Compound, Space group, Case, Theory, Volume [Å³ per atom], lab value
HfTa2N, P4/nmm, -, DFT (r2SCAN), 15.1, -
MnCoB3, Cmcm, -, DFT (r2SCAN), 7.7, -
Pb₂Se₃, "C2/m, no. 12", NM calculation, rev-vdW-DF2, 29.2, -
BiIn₄As₃, "P4̄3m, no. 215", -, r²SCAN+rVV10, 30.4, -
CuPt-ordered AlGaAs₂, -, -, DFT (r2SCAN), 22.8, -
hexagonal V₂N, -, -, DFT (r2SCAN), 10.3, -
CrIn₃O₆, "R3̄, no. 148", -, r²SCAN+U, 12.2, -
inverse perovskite TlCa₃N, -, -, DFT (r2SCAN), 23.7, -
scheelite-type SrMoO4, I41/a, -, hybrid DFT (HSE06), 14.8, volume = 14.71 Å³/atom (diffraction)
Th₃PtTe₂, "P4/mmm, no. 123", -, r²SCAN+rVV10, 26.9, -
In₆Ni₄Y, "P6̄m2, no. 187", -, DFT (r2SCAN), 18.3, -
TaMnAg₆Se₈, "F4̄3m, no. 216", -, DFT (r2SCAN), 30.0, -
Bi₄Ti₄Hf, "I4/m, no. 87", -, DFT (r2SCAN), 24.4, -
Sn₂BaP₂, "R3̄m, no. 166", -, hybrid DFT (HSE06), 27.9, -
Tl₃CdSr₄, "I4/mmm, no. 139", -, DFT (PBEsol), 32.2, -
Bi₄CaS₇, "C2/m, no. 12", -, r²SCAN+rVV10, 25.5, -
orthorhombic VCrO₄, -, -, DFT (r2SCAN), 11.5, volume = 11.38 Å³/atom (diffraction)
ZnSb2F8, P21/c, -, optB86b-vdW, 14.4, -
CuZn3InS5, P1, -, r²SCANh, 20.2, -
La₃NS₃, "Pnma, no. 62", -, DFT (r2SCAN), 24.3, -
DyCuSn2, Cmcm, -, DFT (r2SCAN), 22.6, -
SnAsTe₃, "R3m, no. 160", -, DFT (r2SCAN), 30.9, -
WNbB₂, "Amm2, no. 38", -, DFT (r2SCAN), 10.8, -
PtSrLi₄, "Pmma, no. 51", -, DFT (r2SCAN), 22.4, -
EuLi₂SiSe₄, "I4̄2m, no. 121", -, DFT (r2SCAN), 23.2, -
La2ThB2N4, Immm, -, DFT (r2SCAN), 13.9, -
HfO₂, "Pbcn, no. 60", -, r²SCAN+rVV10, 12.2, HfO2 (P21/c): volume = 11.53 Å³/atom (diffraction)
Ge3TeSe2, C2/m, -, r²SCAN+rVV10, 25.5, -
Al₂V₃O, "P4₁32, no. 213", -, DFT (PBEsol), 11.8, -
SnPdLa, "P6̄2m, no. 189", -, r²SCAN+rVV10, 23.8, -
Ga₃BN₄, "Cm, no. 8", -, hybrid DFT (HSE06), 9.9, -
Al₂Zr₃N, "P4₁32, no. 213", NM calculation, DFT (r2SCAN), 16.8, -